With BEEF-vdW, we obtain for the (1 1 0) surface plane of ZnSc2Mg (Fm-3m) (7.3 Å film) a DOS within ~0.2 eV of EF of 1.386 states/eV per atom.
Calculations on a neutral missing Ag atom (V(Ag)) in AgY4 (I4/m) (25-atom cell, Ag-rich) with PET-OMAD-S (machine-learned potential) yield a formation enthalpy of 1.22 eV.
Calculations on ZnSrOTe (P63mc) with N12 yield an average electron effective mass of 0.19 m₀.
Calculations on YFO orthoferrite with r2SCAN (remark: doubtful) yield an average volume per atom of 11.3 Å³/atom. When it is measured, the volume is 11.19 Å³/atom (diffraction).